Simulation summary

When rock-salt MgS (Fm-3m) is calculated with r²SCAN, the K_0 is 80 GPa. In experiments on MgS (Fm-3m), the bulk modulus is 78.9 GPa (powder, high-pressure equation of state). When Ti4Re3Ni (Im-3m) is calculated with r²SCAN, the K_0 is 222 GPa. We ran r²SCAN on GdMnSi (P4/nmm) and found that its K_0 is 79 GPa. When Hf2Ta2C3 (C2/m) is calculated with r²SCAN, the K_0 is 231 GPa. We ran r²SCAN on TaNb4C5 (I4/m) and found that its K_0 is 318 GPa. We ran r²SCAN+rVV10 on KCuZrS3 (Cmcm) and found that its K_0 is 47 GPa. We ran r²SCAN+U on Ra2Mn(OH)6 (P21/c) and found that its K_0 is 38 GPa.